Simulation summary

orthorhombic GeS (Pnma), sheet, 2 layers; vdW-DF-cx; electron affinity χ: 3.46 eV; vs experimental value: GeS (Pnma): electron affinity 4.11 eV (photoemission ionisation energy minus band gap)